Si5C3 (Cm) by PBEsol -> mean atomic volume 12 Å^3/atom
copper magnesium oxide Cu6MgO4 (P6_3mc, no. 186) by rigid-ion Morse (force field) (remark: doubtful: it relaxed to a cell whose proportions differ from the given one's by over 8%) -> mean atomic volume 8 Å^3/atom
GeO2 (Pccn, no. 56), under biaxial strain of +4.5% in the (001) plane by PBEsol -> mean atomic volume 17 Å^3/atom; vs experimental value: unstrained GeO2 (P42/mnm): volume 9.21 Å³/atom (diffraction)
intermetallic PdAu4 (C2/m, no. 12), under biaxial strain of +3% in the (010) plane by PBEsol -> mean atomic volume 17 Å^3/atom
B2 TiAl by PBE -> mean atomic volume 16 Å^3/atom
HfTi2N3 (I4/mmm), -1.2% biaxial strain in the (100) plane by PBEsol -> mean atomic volume 10 Å^3/atom
TiGe2S2O4 (P1, no. 1) by PBE+U -> mean atomic volume 18 Å^3/atom
GeSiN2O (Cm, no. 8), under biaxial strain of -0.75% in the (100) plane by r2SCAN -> mean atomic volume 13 Å^3/atom